First-principles data

Ti2S2F (space group I4/mmm)
functional: PBE
shear modulus: 58 GPa
Young's modulus: 143 GPa

RbAg2As (space group P4/nmm)
functional: r2SCAN+rVV10
net magnetic moment: 0.00 μB/atom

Be2AsI (space group Pmmn)
functional: r2SCAN+rVV10
formation energy: -0.30 eV/atom

Tl2CuScBr6 (space group Fm-3m)
functional: r2SCAN+rVV10
net magnetic moment: 0.00 μB/atom

Rb2BaP2O7 (space group R-3m)
functional: HSE06
calculated least direct gap: 5.76 eV
density: 3.45 g/cm³
energy above competing phases: 33 meV/atom

Li5ON (space group R3m)
functional: HSE06
volume: 8.1 Å³/atom

BaFe(SO4)2 (space group P-1)
functional: r2SCAN+U
remark: the magnetic order is undecided
largest atomic moment: 3.49 μB
magnetisation: 0.00 T
lead of parallel spins over the best other order: -0.4 meV per magnetic atom

BaSrAg2P2 (space group Pmma)
functional: HSEsol
calculated band gap: 0.62 eV

Mn2Rh3As (space group P-3m1)
functional: r²SCAN
net magnetic moment: 1.67 μB/atom

CdGaAlTe4 (space group I-4), start: r²SCAN
functional: G₀W₀@r2SCAN
least direct gap by G0W0 from r2SCAN: 2.80 eV
excess of the least direct gap over the band gap by G0W0 from r2SCAN: 0.19 eV

Na2SrV3O9 (space group P2_1/c)
functional: r2SCAN+U
remark: the magnetic order is undecided
largest atomic moment: 0.68 μB
magnetisation: 0.06 T

Sb2O3 (space group P4_2/nmc)
functional: HSE06
calculated band gap: 2.92 eV
measured: Sb2O3 (senarmontite, Fd-3m): band gap 4.2 eV

ZrCo6Ga6 (space group Immm)
functional: r²SCAN
net magnetic moment: 0.00 μB/atom

CaZr4S8 (space group F-43m)
functional: PBE
formation energy: -1.63 eV/atom

AcGe (space group Cmcm)
functional: r²SCAN
volume: 30.4 Å³/atom

LiMnVO4F (space group P-1), element: Li
functional: r2SCAN+U
energy above rivals once emptied of Li: 70 meV per atom

Rb3Zn2F7 (space group R3m)
functional: r²SCAN
density: 3.51 g/cm³
cohesive energy: 3.60 eV/atom

NaZnSb (space group P4/nmm)
functional: HSE06
volume: 24.6 Å³/atom
measured: volume 24.61 Å³/atom (diffraction)

Ac2RuPd (space group Fm-3m)
functional: r²SCAN
net magnetic moment: 0.00 μB/atom

GdNbN2 (space group R-3m)
functional: r²SCAN
volume: 12.5 Å³/atom

Sr4Fe4O11 (space group I4/mmm)
functional: r²SCAN
density: 5.43 g/cm³
energy above competing phases: 8 meV/atom
cohesive energy: 5.34 eV/atom

PbHgAu4S4 (space group C2)
functional: optB86b-vdW
density: 9.41 g/cm³
energy above competing phases: 50 meV/atom

PuSiO4 (space group I4_1/amd)
functional: PBE0
band gap by PBE0: 3.88 eV

Cs2NiPdF6 (space group Fm-3m)
functional: r2SCAN+U
calculated band gap: 2.08 eV

Gd2MoO6 (space group Ccce)
functional: r2SCAN+rVV10
calculated band gap: 2.66 eV
measured: Gd2MoO6 (C2/c): band gap 3.28 eV (powder, absorption edge from reflection spectrum)

K4Cu5O10 (space group Fmmm)
functional: r²SCAN
net magnetic moment: 0.05 μB/atom

KV2S4 (space group P2/m)
functional: r2SCAN+rVV10
density: 2.91 g/cm³
cohesive energy: 4.54 eV/atom
states at Fermi level: 0.455 per eV per atom

Re2Be (space group I4/mmm)
functional: PBE
net magnetic moment: 0.00 μB/atom

TiW2B6 (space group P6_3/mmc)
functional: PBE
bulk modulus: 300 GPa

PbHgF3 (space group P-3m1)
functional: HSE06
calculated band gap: 3.49 eV

Tl2SeO4 (space group P-3m1)
functional: r2SCAN+rVV10
net magnetic moment: 0.00 μB/atom

KTl2MnCl5 (space group P4/mmm)
functional: r2SCAN+rVV10
largest atomic moment: 4.30 μB
magnetisation: 0.00 T
lead of parallel spins over the best other order: -73 meV per magnetic atom